{"formula": "Ca4As2ClI", "sg": "R-3m", "xc": "HSE06", "theoretical min. direct gap [eV]": 2.381, "orientationally averaged effective hole mass (harmonic average) [m_0]": 0.599, "GH [GPa]": 18.73, "modulus of elasticity (Hill average) [GPa]": 47.25, "elastic constant C11 [GPa]": 69.13, "elastic constant C12 [GPa]": 22.94}
{"formula": "Zn2As2O7", "sg": "C2/m", "xc": "r2SCAN", "theoretical min. direct gap [eV]": 3.252}
{"formula": "Sr2ZnO3", "sg": "Immm", "xc": "M06-HF", "theoretical min. direct gap [eV]": 8.715}
{"formula": "P", "sg": "R-3m", "case": "at 6 GPa", "experiment": "P (black phosphorus, Cmce) at ambient pressure: band gap = 0.31 eV (single crystal, literature experiment)", "xc": "HSE06+D3", "theoretical min. direct gap [eV]": 1.770}
{"formula": "In3Ga2P2Sb3", "sg": "C2", "case": "+1.6% biaxial strain in the (010) plane, other dimensions held", "xc": "GW (G₀W₀@HSE06)", "theoretical min. direct gap [eV]": 0.740}
{"formula": "KInCl3", "sg": "R3", "case": "-1% biaxial strain in the (0001) plane", "xc": "GW (G₀W₀@HSE06)", "theoretical min. direct gap [eV]": 4.899}
{"formula": "Ga2AlP3", "sg": "P3m1", "xc": "HSE06", "theoretical min. direct gap [eV]": 2.870}
{"formula": "SC16 GaAs", "sg": "Pa-3", "case": "+1.5% biaxial strain in the (111) plane", "experiment": "unstrained GaAs (F-43m): band gap = 1.42 eV (300 K, bulk)", "xc": "HISS", "theoretical min. direct gap [eV]": 0.199, "strain energy Es [meV per atom]": 5.148, "mean in-plane stress σ∥ (positive = tensile) [GPa]": 2.537}